formula, space group, experiment, method, volume [Å³/atom]
Cu2O2Pb, C2/c, volume = 15.08 Å³/atom (diffraction), r²SCAN0, 15